crystal  symmetry  system  method  minimum over k of Ec(k) − Ev(k) in r2SCAN-based G0W0 [eV]  G₀W₀/r²SCAN gap difference Eg(direct) − Eg(fundamental) [eV]  measured
SnI2  Pnma  start: r²SCAN  G0W0 from r2SCAN  3.29  0.15  SnI2 (layered 2H-PbI2 type (1T) monolayer, P-3m1): band gap 2.94 eV (monolayer, film, scanning tunnelling spectroscopy)
CaMgSi2As4  I-4, No. 82  -  G0W0 from r2SCAN  1.62  0.00  -
ZnBe3ReN5  Cc, No. 9  -  G0W0 from r2SCAN  2.86  0.07  -
Tl4SnTe3  I4/mcm  start: r²SCAN  G0W0 from r2SCAN  0.42  0.00  -
Li2HgSc2Te5  R3m, No. 160  start: r²SCAN  G0W0 from r2SCAN  1.87  0.68  -
zinc indium sulfide  I-4, No. 82  start: r²SCAN  G0W0 from r2SCAN  3.02  0.00  ZnIn2S4 (hexagonal, P63mc): band gap 2.4 eV (powder, UV-vis diffuse reflectance)
CsKS3  Cmc21  start: r²SCAN  G0W0 from r2SCAN  3.59  0.10  -
Na2MgBeF6  Fm-3m  -  G0W0 from r2SCAN  12.07  0.00  -
Ge2Si7Cl  R-3m, No. 166  start: r²SCAN  G0W0 from r2SCAN  2.12  0.73  -
BaMg3Te4  I-42m, No. 121  start: r²SCAN  G0W0 from r2SCAN  2.61  0.02  -
KSrSb  P6_3/mmc, No. 194  start: r²SCAN  G0W0 from r2SCAN  1.53  0.00  -
ordered Sn0.5Ge0.5Se  P2_1/m, No. 11  -  G0W0 from r2SCAN  1.72  0.35  -